First-principles data

r2SCAN+D3(BJ) gives Sn3S5Te (P31m) a mean atomic volume of 24.9 A^3/atom.
Experimentally, C10H2Br2O2S2 (C2/c) has a volume of 14.72 Å³/atom (100 K, diffraction). r2SCAN+D3(BJ) predicts that C10H2Br2O2S2 (C2/c) has a mean atomic volume of 14.5 A^3/atom.
r2SCAN predicts that Ir2InB (Cmcm) (+0.5% uniaxial strain along [010]) has a ΔE vs. the undeformed cell of 0.275 meV/atom and a uniaxial normal stress (compression negative) of 1.306 GPa.
SevenNet-0 (machine-learned potential) predicts that TiRuO4 (C2/m) has a frequency of the lowest Γ-point optical mode (negative values denote imaginary frequencies) of 95.37 cm^-1.
N12-SX gives C6H8B2O4 (P-1) (+2.4% biaxial strain in the (010) plane, other dimensions held) a calculated E_gap of 4.40 eV.
PBEsol predicts that InGaAlSb3 (Cm) (remark: doubtful: the gap is so narrow that the bands may be inverted) has a m_e* of 0.02 m_0.
HSE06 predicts that BeZn3TeS3 (Amm2) has an absorption edge at α = 10 μm⁻¹ of 4.307 eV, a reflectance at 589 nm of 17.39 %, a RI at 589 nm of 2.431, an imaginary refractive index (589 nm) of 0.000, a RI at 193 nm of 3.097 and an imaginary refractive index (193 nm) of 1.605.
CHGNet 0.3.0 (machine-learned potential) predicts that Mg2ZrTiO6 (R3) (+2.4% biaxial strain in the (11-20) plane) has a mean atomic volume of 11.5 A^3/atom.